Computed values

MgCdSn2O6 (R3), +3% uniaxial strain along [0001]
functional: DFT-PBEsol
V/N: 12.3 Å³/atom

indium gallium aluminum arsenide In3Ga3Al2As8 (P3m1), +1.2% biaxial strain parallel to (0001)
functional: PET-OMat-S (machine-learned potential)
V/N: 26.4 Å³/atom

CGaGeTa (P3m1)
functional: PET-OMat-S (machine-learned potential)
V/N: 16.4 Å³/atom

MgSiPAs (R3m)
functional: rev-vdW-DF2
V/N: 22.7 Å³/atom

NbTi3Si4 (Pm)
functional: DFT (LDA)
V/N: 14.4 Å³/atom

tungsten sulfide WS3 (Pm-3m), +4.5% biaxial strain parallel to (001)
functional: DFT-PBEsol
V/N: 26.9 Å³/atom

PbTaO3 (Pm-3m), at 20 GPa
functional: DFT-r2SCAN
V/N: 12.3 Å³/atom

magnesium chloride MgCl2 (Pnnm)
functional: PET-OMAD-S (machine-learned potential)
V/N: 21.4 Å³/atom
measured: MgCl2 (P-3m1): volume 22.68 Å³/atom (diffraction)